When the Sn_Ir defect in NbIr [P4/mmm, no. 123] (1 in 16) is calculated with DFT-PBEsol, the density of states within about 0.4 eV of the Fermi level is 0.747 states/eV per atom.

We ran PET-OMat-S (machine-learned potential) on NbSn2 [I4/mcm, no. 140] and found that its volume is 22.9 Å³/atom. In the lab, NbSn2 (Fddd) shows a volume of 22.12 Å³/atom (diffraction).